SnCa3O (Pm-3m, #221), on the lattice of Sr3SnO | DFT-PBEsol (remark: doubtful: the gap is so narrow that the bands may be crossed or inverted) | calculated E_g 0.08 eV
Hf2P (P-62m, #189) | MACE-MPA-0 (machine-learned potential) | cell volume per atom 17.9 Å^3/atom
PbCsClI2 (Pmmm, #47), at 1 GPa | hybrid DFT (HSE06) | calculated E_g 3.08 eV
ScLaB2O6 (R-3, #148), -1.5% uniaxial strain along [11-20] | DFT (r2SCAN) (remark: doubtful) | harmonic mean of the directional hole effective masses 1.873 m_e
CdPbSeTe (P3m1, #156) | DFT-PBE | frequency of the lowest Γ-point optical mode (negative values denote imaginary frequencies) 22.61 cm-1
AlFe6Cr5O16 (Cm, #8) | PBE+U | highest spin moment of any atom 4.280 Bohr magnetons
TiNbSr2O6 (P4/mmm, #123), -1.5% biaxial strain in the (001) plane | DFT-PBEsol | density of states within about 0.2 eV of the Fermi energy 0.184 states/eV per atom | strain energy E_s 7.821 meV per atom | average in-plane stress (tensile positive) -6.745 GPa
Sn2GeSi7 (R3m) | DFT (r2SCAN) | lattice parameter along the a axis 4.019 Å | lattice parameter c 49.39 Å | ρ_calc 3.652 g/cc | mean nearest-neighbour distance 2.400 Å | shortest Ge nearest-neighbour distance 2.443 Å | longest Ge bond length in the first coordination shell 2.645 Å
SnHfSe4, isolated sheet, +2% uniaxial strain along a shortest lattice vector, other dimensions held | DFT (LDA) | density of states within about 0.2 eV of the Fermi energy 0.235 states/eV per atom
SnGeTe2 (Pmc21, #26) | MS2 | calculated E_g 0.00 eV
2H-WSe2 | r2SCAN+rVV10 | cell volume per atom 20.7 Å^3/atom [observed: volume 20.15 Å³/atom (diffraction)]
AlIn3N4 (C2/m, #12) | DFT-PBE | calculated E_g 0.71 eV
Ge2ZrTiO6 (Pmm2, #25), at 6 GPa | DFT-PBEsol | lattice parameter along the a axis 3.809 Å | cell parameter along the b axis 7.567 Å | lattice parameter c 4.262 Å | ρ_calc 5.141 g/cc | mean nearest-neighbour distance 1.934 Å | shortest Ti nearest-neighbour distance 1.717 Å
Ti3Al5 (Pmmm), +3% biaxial strain in the (010) plane | DFT-PBEsol | density of states within about 0.2 eV of the Fermi energy 0.656 states/eV per atom | strain energy E_s 18.38 meV per atom | average in-plane stress (tensile positive) 5.879 GPa
Ag4Sc (I4/m, #87) | DFT (LDA) | cell volume per atom 16.6 Å^3/atom [observed: volume 17.58 Å³/atom (diffraction)]
AlFeLa2O6 (P4/mmm, #123), at 12 GPa | DFT-PBE | ΔV/V_0 -5.460 %